FeCr2S4 (C2/m) / r2SCAN+rVV10 / largest atomic moment 3.35 μB / magnetisation 0.00 T / lead of parallel spins over the best other order -72 meV per magnetic atom; vs observed: FeCr2S4 (Fd-3m): ordered moment 4.2 μB (powder, for Fe, neutron diffraction); FeCr2S4 (spinel, Fd-3m): saturation moment per atom 0.214 μB
NiMnAl2O6 (R3) / r2SCAN+U / largest atomic moment 2.58 μB / magnetisation 0.13 T / lead of parallel spins over the best other order -43 meV per magnetic atom
Cr2O4F (C2/c) / DFT (PBE) / net moment 0.00 μB/atom
U2SbTe (P4/mmm) / DFT (PBE) / largest atomic moment 2.69 μB / magnetisation 0.71 T / size of the spin polarisation at Fermi level 82 % / lead of parallel spins over the best other order 51 meV per magnetic atom
Y3GaI3 (P-31m) / DFT (PBE) / volume 37.4 Å³/atom
CsGaI4 (F-43m) / r2SCAN+rVV10 / volume 62.8 Å³/atom
CdHfF6 (Fm-3m) / r2SCAN+U / net moment 0.00 μB/atom
CaTiN2 (Pmmn) / DFT (PBE) / density 3.55 g/cm³ / energy above competing phases -97 meV/atom / cohesive energy 5.84 eV/atom
U5ON3 (P3m1) / DFT (r2SCAN) / calculated band gap 0.00 eV
Cs2NaVCl6 (Fm-3m) / r2SCAN+rVV10 / energy of formation -2.13 eV/atom
Li3RuO4 (P2/c), bands: r2scan / constrained RPA (on r2SCAN's bands without spin) / repulsion U in the frontier d bands by constrained RPA 3.1 eV / Hund's coupling J in the frontier d bands by constrained RPA 0.24 eV / ratio U/W of the frontier d bands by constrained RPA 2.40 / ratio of the cost of moving an electron between two ions to its orbitals' spread by hopping 3.09
Np2AsTe (P4/mmm) / DFT (PBE) / largest atomic moment 3.83 μB / magnetisation 0.90 T / size of the spin polarisation at Fermi level 91 % / lead of parallel spins over the best other order 37 meV per magnetic atom
Ti2TaOs3Si3 (Ima2) / DFT (PBE) / net moment 0.00 μB/atom
Ni9Al7 (Pm-3m), without spin polarization / DFT (PBE) / bulk modulus 165 GPa
ZrWSi (Pnma) / DFT (PBE) / net moment 0.00 μB/atom
La2BiH3 (P-3m1) / DFT (r2SCAN) / volume 19.0 Å³/atom